Calculated properties

When AuGaTe₂ (Cm) is calculated with PBEsol, the lattice constant a is 7.703 Å, the lattice constant b is 4.455 Å, the lattice constant c is 7.483 Å, the density is 7.186 g/cm³, the mean distance to the nearest neighbour is 2.651 Å and the mean distance from Ga to its 4 nearest neighbours is 2.725 Å.
When Pd₂Si (P31m) is calculated with PBE, the lattice constant a is 6.519 Å and the lattice constant c is 3.536 Å.
When CoNiSi₂ (Pmm2) is calculated with PBE, the lattice constant a is 2.910 Å, the lattice constant b is 3.321 Å, the lattice constant c is 4.745 Å, the density is 6.293 g/cm³, the mean distance to the nearest neighbour is 2.355 Å and the shortest distance between two atoms is 2.348 Å.
When ZrPtSi (Pnma) is calculated with PBEsol, the lattice constant a is 6.578 Å, the lattice constant b is 3.891 Å and the lattice constant c is 7.534 Å. Measurements on ZrPtSi (Pnma) find a = 6.597, b = 3.902, c = 7.539 Å (quoted from experiment, on the paper's own axes).